DFT results

With DFT-r2SCAN, we obtain for the potassium osmium niobium oxide K2OsNbO6 [No. 186] a ΔEf of -2.06 eV/atom.
With DFT-PBE, we obtain for the lanthanum scandium tantalum nitride La2Sc3Ta4N11 [No. 12] (without spin polarization) a ΔEf of -1.45 eV/atom.
Calculations on KLaSiS4 [No. 4] with HSEsol yield a ΔEf of -1.65 eV/atom.
Calculations on the strontium nickel oxide Sr3Ni2O6 [No. 15] with r2SCAN+U yield a ΔEf of -2.15 eV/atom.
Calculations on Ca2PH [R-3m] with DFT-PBE yield a ΔEf of -0.83 eV/atom.
Calculations on intermetallic Zr2Co [No. 140] with DFT-PBE yield a ΔEf of -0.27 eV/atom. Experiment gives Zr2Co (I4/mcm) a formation enthalpy of -79.3 kJ/mol (by direct synthesis calorimetry).
With DFT-r2SCAN, we obtain for the scandium rhodium germanide Sc2Rh3Ge [No. 194] a ΔEf of -0.91 eV/atom.
Calculations on the radium barium chloride RaBa2Cl6 [No. 164] with r2SCAN+rVV10 yield a ΔEf of -2.99 eV/atom.
Calculations on the chromium fluoride Cr2F7 [No. 15] with r2SCAN+U yield a ΔEf of -2.78 eV/atom.
With DFT-PBE, we obtain for the cesium indium oxide CsInO2 [No. 122] a ΔEf of -1.46 eV/atom.
With DFT-r2SCAN, we obtain for intermetallic GdMg6Pt3 [No. 187] a ΔEf of -0.62 eV/atom.
Calculations on ZrTa3N2 [P4mm] (no spin) with DFT-r2SCAN yield a ΔEf of -1.00 eV/atom.
Calculations on the erbium rhodium germanide Er2Rh3Ge [No. 166] with DFT-r2SCAN yield a ΔEf of -0.98 eV/atom.
Calculations on NaZnH3 [Pbcm] with DFT-r2SCAN yield a ΔEf of -0.14 eV/atom.
With DFT-PBE, we obtain for B2 ScAu a ΔEf of -0.82 eV/atom. When it is measured, the formation enthalpy is -152 kJ/mol, or -0.789 eV/atom.
With DFT-PBE, we obtain for Sr2BN2Br [No. 166] a ΔEf of -1.40 eV/atom.